Bi [C2/m] was studied in r2SCAN+rVV10, where its volume per atom equals 33.2 Å^3/atom. In the lab, Bi (R-3m) shows a volume of 34.99 Å³/atom (4 K, diffraction).